tetragonal CaCu2Si2 (I4/mmm, #139)
functional: r²SCAN+rVV10
incompressibility: 104 GPa
expt.: bulk modulus = 93 GPa

CaAl2Si2-type BaMg2As2 (P-3m1, #164)
functional: r2SCAN meta-GGA
incompressibility: 49 GPa

cubic CaCr2O4 (Fd-3m, #227)
functional: r²SCAN+U
incompressibility: 171 GPa
expt.: CaCr2O4 (Pnma): bulk modulus = 183 GPa (295 K, synchrotron X-ray diffraction to 16.2 GPa)

monoclinic Sb3O4F (P2/c, #13)
functional: r²SCAN+rVV10
incompressibility: 42 GPa

ScAl2B6 (P6/mmm)
functional: r2SCAN meta-GGA
incompressibility: 199 GPa

tetragonal Pb4SnS5 (I4/mmm, #139)
functional: r²SCAN+rVV10
incompressibility: 60 GPa

hexagonal ordered Sc1.5Al0.5N (P63/mmc, #194)
functional: r²SCAN+rVV10
incompressibility: 136 GPa

Y2FeSbO7 (Imma)
functional: r2SCAN meta-GGA
incompressibility: 187 GPa

monoclinic NaLaPdO3 (C2/m, #12)
functional: r2SCAN meta-GGA
incompressibility: 83 GPa

cubic Sc2OsRh (Fm-3m, #225)
functional: DFT (PBEsol)
incompressibility: 168 GPa

triclinic TlRe3Se4Cl2 (P-1, #2)
functional: r²SCAN+rVV10
incompressibility: 30 GPa

delafossite CuGaO2 (R-3m)
functional: r2SCAN meta-GGA
incompressibility: 175 GPa
expt.: bulk modulus = 202 GPa (delafossite, powder)